Calculations on hexagonal KCuTe [No. 194] with optB86b-vdW yield a total magnetic moment per atom of 0.00 μB/atom.
With r²SCAN, we obtain for trigonal Cu$_{2}$ScAlO$_{4}$ [No. 143] an enthalpy of formation of -2.39 eV per atom.
With r²SCAN, we obtain for WB6 [C2/m] a ρ$_{calc}$ of 6.99 g/cm3, an energy relative to competing phases of 106 meV per atom, a crystal binding energy relative to isolated atoms of 6.52 eV per atom and a density of states at the Fermi energy of 0.10 per eV per atom.
With r²SCAN+rVV10, we obtain for NbWS5 [Pmn21] a total magnetic moment per atom of 0.00 μB/atom.
In the lab, Sc2O3 (Ia-3) shows a volume of 11.80 Å³/atom (diffraction). With r²SCAN, we obtain for Sc2O3 [Pmma] an average volume per atom of 12.0 Å3/atom.
Experimentally, Bi2O3 (P-421c) has a volume of 16.91 Å³/atom (diffraction). Calculations on Bi2O3 [Ama2] with r²SCAN yield an average volume per atom of 20.1 Å3/atom.
Calculations on rhombohedral GdCo [No. 166] with r²SCAN yield a ρ$_{calc}$ of 7.70 g/cm3, an energy relative to competing phases of 5 meV per atom, a crystal binding energy relative to isolated atoms of 4.45 eV per atom and a density of states at the Fermi energy of 0.62 per eV per atom.
Calculations on orthorhombic Al$_{5}$N$_{6}$ [No. 44] with r²SCAN yield a total magnetic moment per atom of 0.00 μB/atom.